DFT results

| Formula | Space group | lab value | Method | Volume per atom [Å^3/atom] |
|---|---|---|---|---|
| tetragonal phosphorus | No. 136 | P (Cmce): volume = 19.03 Å³/atom (293 K, diffraction) | rev-vdW-DF2 | 17.9 |
| orthorhombic La4PTe3 | No. 65 | - | HSE06 | 32.2 |